Cs2NaCdF6 (Fm-3m) | MS1 | mean atomic volume: 18 A^3/atom
IrCu3 (P63/mmc) | HSE06 | mean atomic volume: 13 A^3/atom
KMg4P3 (R-3m) | PBEsol | mean atomic volume: 23 A^3/atom
Sr4SnPbO8 (C2/m) | SevenNet-0 (machine-learned potential) | mean atomic volume: 16 A^3/atom
SrCaCu2 (Fm-3m) | HSE06 | mean atomic volume: 26 A^3/atom
MgVI4 (R-3m) | rVV10 | mean atomic volume: 34 A^3/atom
BaO2 (Pa-3) | PBEsol | mean atomic volume: 19 A^3/atom; vs lab value: BaO2 (I4/mmm): volume = 16.33 Å³/atom (diffraction)
Ir3RhIn4 (Im-3m) | HSE06 | mean atomic volume: 17 A^3/atom
InGaB2N4 (R3m) | r2SCAN | mean atomic volume: 9 A^3/atom
CaCdF4 (P4/mmm), 1 + 1 superlattice | PBEsol | mean atomic volume: 13 A^3/atom
VSe2 (R3m), at 4 GPa | r2SCAN+D3(BJ) | mean atomic volume: 19 A^3/atom
Cr2Mn3Al (P4/mmm), +1.5% biaxial strain in the (001) plane | r2SCAN | mean atomic volume: 11 A^3/atom
Ni4AuAl3 (P4/mmm) | r2SCAN | mean atomic volume: 12 A^3/atom
TaSb2 (P-1) | PET-MAD-S 1.6 (machine-learned potential) | mean atomic volume: 23 A^3/atom
W4CuGa (I422) | PBEsol | mean atomic volume: 15 A^3/atom
YAlOSe2 (P4/nmm) | PBEsol | mean atomic volume: 19 A^3/atom
zinc-blende HgSe (F-43m), +2% biaxial strain in the (110) plane | SCAN | mean atomic volume: 30 A^3/atom; vs lab value: unstrained HgSe (F-43m): volume = 27.98 Å³/atom (diffraction)
CaAg2Se2 (P-3m1) | PBEsol+D3(BJ) | mean atomic volume: 22 A^3/atom
AgZnAsO4 (I-4), -0.75% biaxial strain in the (001) plane | r2SCAN | mean atomic volume: 15 A^3/atom
V2MoAu (P4/mmm) | PBEsol | mean atomic volume: 15 A^3/atom
W5Mo4 (I4/mmm), -2% biaxial strain in the (100) plane | PET-OMAD-S (machine-learned potential) | mean atomic volume: 15 A^3/atom
LaBr2 (R3m), -1.2% biaxial strain in the (0001) plane | optB88-vdW | mean atomic volume: 33 A^3/atom; vs lab value: unstrained LaBr2 (P63/mmc): volume = 33.71 Å³/atom (diffraction)
Si4C3Ge (P-43m), at 6 GPa | MS1 | mean atomic volume: 12 A^3/atom
AlNb2W3 (P2/m) | HSE06 | mean atomic volume: 16 A^3/atom
AgAlS2 (R-3m), +2% biaxial strain in the (0001) plane | r2SCAN | mean atomic volume: 20 A^3/atom; vs lab value: unstrained AgAlS2 (P3m1): volume = 18.14 Å³/atom (diffraction)
Ba2Te2SeS3 (Fmm2) | PBEsol | mean atomic volume: 28 A^3/atom
Al3InPAsSb2 (Amm2) | PBEsol | mean atomic volume: 26 A^3/atom
Pd3Al2 (I4/mmm) | PBEsol | mean atomic volume: 14 A^3/atom
Rb2CdF2Cl2 (I4/mmm) | PBEsol | mean atomic volume: 23 A^3/atom
CoNi2Pt3Cu6 (C2/m) | HSE06 (remark: doubtful) | mean atomic volume: 13 A^3/atom
BSi2As (I-42d), +1.5% biaxial strain in the (001) plane | SOGGA | mean atomic volume: 16 A^3/atom
AgHg2InSe4 (I-42m) | r2SCAN | mean atomic volume: 29 A^3/atom